Within LAK, W₃AlC₂ (space group P6₃/mmc) is found to have a volume of 13 Å³/atom.
TaMo₂ReS₈ (space group P3m1) was studied in PBE+D3(BJ), where its formation energy equals -0.9 eV/atom.
Within DFT (LDA), cubic perovskite BaZrO₃ (under uniaxial strain of +2.4% in the [111] direction, other dimensions fixed) is found to have a static dielectric constant of 67. Measurements on unstrained BaZrO3 (perovskite, Pm-3m) find a static permittivity of 43 (298 K).
Within DFT-PBEsol, ordered LuGa₀.₅Al₀.₅O₃ (space group R3) is found to have a lowest optical phonon at the zone centre (negative if imaginary) of 129.5 cm⁻¹.
Ga5N2P2As (space group R3m) was studied in DFT-PBE, where its calculated band gap equals 0.0 eV.
LuCo₄B (space group P6/mmm) was studied in MACE-MPA-0 (machine-learned potential), where its formation energy equals -0.3 eV/atom.
IrCu6Al (space group R-3m) was studied in WC, where its density of states within about 0.2 eV of the Fermi level equals 0.499 states/eV per atom.
Within rev-vdW-DF2, MnPS₃ (space group C2/m) (+1% (001) biaxial strain, out-of-plane dimension fixed) is found to have a largest spin moment on one atom of 4.176 μB, an energy relative to the unstrained cell of 1.451 meV/atom and a mean in-plane stress, positive in tension of 1.299 GPa. As measured, unstrained MnPS3 (monoclinic layered, antiferromagnetic, C2/m) has an ordered moment of 4.43 μB (for Mn, neutron powder diffraction).
InAu3O2 (space group Pmma) was studied in DFT-PBEsol, where its volume equals 19 Å³/atom.
Within GW (G0W0 from PBE), cubic BaCl2 (space group Fm-3m) is found to have a calculated smallest direct gap of 7.825 eV.
α-Ti (space group P6₃/mmc) (under uniaxial strain of +4.5% in the [112̄0] direction, other dimensions fixed) was studied in PET-OMat-S (machine-learned potential), where its energy relative to the unstrained cell equals 18.64 meV/atom and its uniaxial stress, positive in tension equals 6.383 GPa.
ordered MoSSe₀.₅Te₀.₅ (space group P3m1) was studied in DFT-HSE06, where its calculated band gap equals 0.6 eV.
PdNiGe₂ (space group P2₁/m) (biaxially strained by +2% in the (001) plane) was studied in DFT-PBEsol, where its lattice constant a equals 5.671 Å, its lattice constant b equals 3.556 Å, its lattice constant c equals 5.844 Å, its density equals 8.748 g/cm³, its mean distance to the nearest neighbour equals 2.400 Å and its shortest distance from Ni to its first shell of neighbours equals 2.335 Å.
Within GFN1-xTB (tight binding), HfSi₃C₄ (space group P3m1) is found to have a calculated band gap of 1.2 eV.
Within LAK, KCaCl3 (space group Pm-3m) is found to have an electron effective mass of 0.47 m_e.
B1 ScSe was studied in PBE+D3(BJ), where its density equals 5.217 g/cm³, its mean distance to the nearest neighbour equals 2.702 Å, its lattice constant a equals 5.404 Å and its shortest distance from Sc to another atom equals 2.702 Å. When it is measured, a = 5.398 Å (NaCl type, 298 K).
TaAl₅C₄Si₂ (space group P3̄m1) was studied in PET-OMat-S (machine-learned potential), where its formation energy equals 0.0 eV/atom.
Ti₄Sn₂CN (space group P3̄m1) was studied in PET-OMat-S (machine-learned potential), where its shear modulus (Hill average) equals 78.26 GPa, its Young's modulus (Hill average) equals 196.1 GPa, its elastic constant C11 equals 216.3 GPa, its elastic constant C12 equals 71.91 GPa, its elastic constant C13 equals 92.35 GPa and its elastic constant C33 equals 249.2 GPa.
Within DFT-PBEsol, Ti3C2Sn MAX phase (space group P63/mmc) is found to have a density of states within about 0.4 eV of the Fermi level of 0.328 states/eV per atom.
A sheet of PtS2 (+2% biaxial strain in its plane) was studied in DFT-PBE, where its electron effective mass equals 0.41 m_e.
Within HSE06@PBE, double perovskite Sr₂MgWO₆ (space group I4/m) (biaxially strained by -1% in the (001) plane) is found to have a calculated smallest direct gap of 4.868 eV. When unstrained Sr2MgWO6 (I4/m) is measured, the optical gap is 3.6 eV (onset of absorption, approximate).
Within DFT-PBE, BaSrPbSnO₆ (space group P3m1) is found to have a hole mass (harmonic mean over directions) of 2.480 m_e.
cubic CdF₂ (biaxially strained by -3.6% in the (001) plane) was studied in GW (G0W0 from PBE), where its calculated smallest direct gap equals 6.294 eV. In the lab, unstrained CdF2 (Fm-3m) shows a smallest direct gap of 8.7 eV.
A nanosheet of CdCl₂ was studied in DFT-PBEsol, where its electron affinity equals 3.9 eV.